With r2SCAN, we obtain for ordered Zn0.75Cd0.25Se (P-43m) a mean lattice thermal conductivity at 300 K of 8.277 W/(m K) and a mean lattice thermal conductivity at 300 K with a single isotope of each element of 8.522 W/(m K). Calculations on K2PbO3 (Cmc21) with PET-OMat-S (machine-learned potential) yield a mean lattice thermal conductivity at 300 K of 1.561 W/(m K) and a mean lattice thermal conductivity at 300 K with a single isotope of each element of 1.564 W/(m K). With PET-OMAD-S (machine-learned potential), we obtain for MoN2 (P63/mmc) (+1.2% uniaxial strain along [11-20]) a mean lattice thermal conductivity at 300 K of 94.83 W/(m K), a lattice thermal conductivity across the c axis at 300 K of 87.77 W/(m K), a lattice thermal conductivity along the c axis at 300 K of 109.0 W/(m K) and a mean lattice thermal conductivity at 300 K with a single isotope of each element of 129.3 W/(m K). Calculations on smithsonite (ZnCO3) with PET-MAD-S 1.6 (machine-learned potential) yield a mean lattice thermal conductivity at 300 K of 4.888 W/(m K), a lattice thermal conductivity across the c axis at 300 K of 4.717 W/(m K), a lattice thermal conductivity along the c axis at 300 K of 5.228 W/(m K) and a mean lattice thermal conductivity at 300 K with a single isotope of each element of 4.963 W/(m K). In the lab, it shows a thermal conductivity of 2.56 W/(m K) (smithsonite, 298 K) and a thermal conductivity of 3.47 W/(m K) (polycrystal, 308 K, Birch-type apparatus on machined disks). With PET-OMAD-S (machine-learned potential), we obtain for alpha-SnS (Pnma) (under 2 GPa) a mean lattice thermal conductivity at 300 K of 2.383 W/(m K) and a mean lattice thermal conductivity at 300 K with a single isotope of each element of 2.413 W/(m K). When SnS (Pnma) at ambient pressure is measured, the thermal conductivity is 1.918 W/(m K) (polycrystal, 99% dense, 323 K, total conductivity from thermal diffusivity). With r2SCAN, we obtain for Na2O (Fm-3m) a mean lattice thermal conductivity at 300 K of 10.79 W/(m K) and a mean lattice thermal conductivity at 300 K with a single isotope of each element of 10.79 W/(m K). Calculations on Sc4GaN5 (R-3m) with r2SCAN (remark: doubtful) yield a mean lattice thermal conductivity at 300 K of 10.07 W/(m K), a lattice thermal conductivity along the c axis at 300 K of 5.598 W/(m K) and a mean lattice thermal conductivity at 300 K with a single isotope of each element of 10.10 W/(m K). Calculations on InAlO3 (R3m) (under 6 GPa) with PET-OMat-S (machine-learned potential) yield a mean lattice thermal conductivity at 300 K of 29.59 W/(m K), a lattice thermal conductivity across the c axis at 300 K of 31.52 W/(m K), a lattice thermal conductivity along the c axis at 300 K of 25.73 W/(m K) and a mean lattice thermal conductivity at 300 K with a single isotope of each element of 29.65 W/(m K). With PBEsol, we obtain for ordered HgTe0.25S0.75 (P-43m) a mean lattice thermal conductivity at 300 K of 0.525 W/(m K) and a mean lattice thermal conductivity at 300 K with a single isotope of each element of 0.526 W/(m K). With PBEsol, we obtain for chalcopyrite CuInS2 (I-42d) a mean lattice thermal conductivity at 300 K of 11.55 W/(m K), a lattice thermal conductivity across the c axis at 300 K of 11.26 W/(m K), a lattice thermal conductivity along the c axis at 300 K of 12.12 W/(m K) and a mean lattice thermal conductivity at 300 K with a single isotope of each element of 11.61 W/(m K). As measured, it has a thermal conductivity of 0.037 W/(cm K), or 3.7 W/(m K) (chalcopyrite). Calculations on ordered Ge0.75Si0.25 (P-4m2) with PBEsol (remark: doubtful) yield a mean lattice thermal conductivity at 300 K of 41.94 W/(m K), a lattice thermal conductivity across the c axis at 300 K of 44.90 W/(m K), a lattice thermal conductivity along the c axis at 300 K of 36.02 W/(m K) and a mean lattice thermal conductivity at 300 K with a single isotope of each element of 47.40 W/(m K). With PET-OMAD-S+D3(BJ) (machine-learned potential), we obtain for rock-salt BaTe a mean lattice thermal conductivity at 300 K of 9.007 W/(m K) and a mean lattice thermal conductivity at 300 K with a single isotope of each element of 9.191 W/(m K).